Simulation summary

Within DFT (LDA), chalcopyrite cadmium tin phosphide (I-42d) ([110]–[001] shear strain: +3.6%) (remark: doubtful: the gap is so narrow that the bands may be crossed or inverted) is found to have a calculated band gap of 0.12 eV. In the lab, unstrained CdSnP2 (I-42d) shows a band gap of 1.17 eV.
Ba1 Ge2 Pd1 Si1 (I4mm) was studied in PET-OMAD-S (machine-learned potential), where its shear modulus (Hill average) equals 41.35 GPa, its Young's modulus (Hill average) equals 105.2 GPa, its elastic constant C11 equals 120.6 GPa, its elastic constant C12 equals 56.30 GPa, its elastic constant C13 equals 53.74 GPa and its elastic constant C33 equals 123.8 GPa.
intermetallic MnRu2Li (R-3m) (at p = 3 GPa) was studied in DFT (PBEsol), where its density of states within about 0.4 eV of the Fermi level equals 1.016 states/eV per atom and its largest spin moment on one atom equals 1.373 μB.
Ta2Pt (I4/mmm) was studied in EAM (force field) (remark: doubtful: it relaxed to a cell whose proportions differ from the given one's by over 8%), where its elastic constant C11 equals 345.0 GPa, its elastic constant C12 equals 69.16 GPa, its elastic constant C13 equals 151.2 GPa, its elastic constant C33 equals 226.8 GPa and its elastic constant C44 equals 40.31 GPa.
intermetallic NiRh2Cu5 (Pmmm) was studied in DFT (r2SCAN), where its density of states within about 0.2 eV of the Fermi level equals 1.030 states/eV per atom.
Within GFN1-xTB (tight binding), Al3 B2 In2 P7 (R3m) is found to have a volume of 20.1 Å³/atom.
Within DFT (PBEsol), the strontium barium arsenide SrBa2As2 (P-3m1) is found to have a bulk modulus of 34 GPa.
Within hybrid DFT (HSE06), LaNiAs2 (P4/nmm) (+2% biaxial strain in the (001) plane, other dimensions held) is found to have a density of states within about 0.2 eV of the Fermi level of 0.381 states/eV per atom, an energy relative to the unstrained cell of 10.40 meV/atom and a mean in-plane stress, positive in tension of 3.922 GPa.